Benchmark for čejkaite (Na4UO2(CO3)3) (Cc)

### Volume
| source | value | notes |
|---|---|---|
| expt. | 12.68 Å³/atom | 298 K, diffraction |
| r2SCAN meta-GGA | 12.54 Å³/atom | calculated |
| HSE06 hybrid DFT | 12.84 Å³/atom | calculated |